Calculated properties

Within GW (G₀W₀@PBE), the aluminum arsenide AlAs (in the AlP lattice) is found to have a theoretical bandgap of 1.90 eV. Measurements on unstrained AlAs (F-43m) find a band gap of 2.16 eV (298 K).
Within DFT-PBEsol, Sc2InGaN4 (R-3m) is found to have a volume of 11.1 Å³/atom.
Within MS2, half-Heusler TiNiSn (F-43m, #216) is found to have a hole effective mass (harmonic mean over directions) of 0.874 m_0.
Within DFT-r2SCAN, cubic ScN is found to have a volume of 11.5 Å³/atom. In the lab, it shows a volume of 11.39 Å³/atom (diffraction).